We ran hybrid DFT (HSE06) on Na₂ZnCoO₄ (sodium zinc cobalt oxide) [P2/c] and found that its computed band gap is 2.64 eV.
We ran DFT (r2SCAN) on rubidium hydroxide(010) surface [Cmc2₁] and found that its surface energy σ is 0.12 J/m².
We ran r²SCAN+rVV10 on K5Tl3O [Immm] and found that its computed band gap is 0.43 eV.
When CsGa(SO₄)₂ [P-3] is calculated with r²SCAN+rVV10, the crystallographic density D_x is 3.78 g/cc, the formation energy ΔE_cp relative to the most competing phases is -43 meV/atom and the cohesive energy is 4.56 eV per atom.
We ran r²SCAN+rVV10 on Th2CAs [R-3m] and found that its crystallographic density D_x is 9.98 g/cc, its cohesive energy is 6.89 eV per atom and its Fermi-level density of states is 0.448 per eV per atom.
We ran hybrid DFT (HSE06) on La₃ThW₆O₂₄ (lanthanum thorium tungsten oxide) [P-1] and found that its computed band gap is 2.26 eV.
We ran HSE06 with spin-orbit coupling where it matters, averaged at 300 K, over all directions on MgBe2SeS2 [Imm2] and found that its average effective mass of holes with the HSE06 hybrid functional is 0.71 m_0.
We ran r²SCAN+rVV10 on stibioclaudetite (SbAsO₃) and found that its formation energy is -1.39 eV per atom.
We ran DFT (r2SCAN) on the Sc-Mg-Ni compound ScMg₂Ni [Pmmm] and found that its magnetic moment per atom is 0.00 μB/atom.
When SrZr2ON2 [P-3m1] is calculated with DFT (r2SCAN), the magnetic moment per atom is 0.00 μB/atom.
We ran PBEsol ΔSCF, scaled to measurement on BaInI3 [Pnma] and found that its estimated lowest 4f→5d absorption energy of Ce³⁺ is 3.42 eV.
We ran DFT (r2SCAN) on the Zr-W-Mn compound ZrWMn [Imma] and found that its bulk modulus B_0 is 170 GPa.
In experiments on Y2TeO6 (P212121), the volume is 13.08 Å³/atom (293 K, diffraction). We ran DFT (r2SCAN) on Y₂TeO₆ [P4₂/mnm] and found that its V/N is 13.6 Å³ per atom.
We ran G₀W₀@r²SCAN on Rb₄Y₂CdHfO₈ [P312] and found that its computed QP gap at the G0W0 level is 5.29 eV.
We ran DFT (r2SCAN) on WGe (tungsten germanide) [P4/nmm] and found that its V/N is 15.2 Å³ per atom.
We ran DFT (r2SCAN) on Na₂W₆N₉ (sodium tungsten nitride) [P-62m] and found that its bulk modulus B_0 is 185 GPa.
When Hf₃Ti₃C₂N₃ [P2₁/m] is calculated with DFT (r2SCAN), the crystallographic density D_x is 9.47 g/cc, the formation energy ΔE_cp relative to the most competing phases is 40 meV/atom, the cohesive energy is 7.20 eV per atom and the Fermi-level density of states is 0.31 per eV per atom.
We ran r²SCAN+U, at the ground state's structure on La₅LuSi₁₂N₂₂ [P4nc] and found that its estimated E_C − E_5d(Ce³⁺) is 0.70 eV.
When Fe6O7 [P1] is calculated with r²SCAN+U+rVV10, the formation energy is -1.49 eV per atom.
We ran r²SCAN+rVV10 on Th₂CdZnAs₂N₂ [R3m] and found that its bulk modulus B_0 is 98 GPa.
When the (111) facet of Mn-Co-Al compound MnCo₄Al₅ [P4/mmm] is calculated with DFT (r2SCAN), the surface energy σ is 2.29 J/m².
We ran a search for hops corrected in HSE06 (with a learned potential, which alone relaxed some or all structures) on MoTeO₆ [P2₁] (ion: O, by: vacancy, directions: 1) (remark: here with no correction for the supercell's size) and found that its HSE06 hybrid-functional diffusion barrier of oxygen vacancies along the easiest route is 0.54 eV.
We ran hybrid DFT (HSE06) on Cd₁₄SnTe₁₆ (cadmium tin telluride) [P-42m] and found that its computed band gap is 1.47 eV.
We ran hybrid DFT (HSE06) on NaBa4SiS4 [I-4] and found that its computed minimum direct energy gap is 1.97 eV and its computed E_g^SOC is 1.91 eV.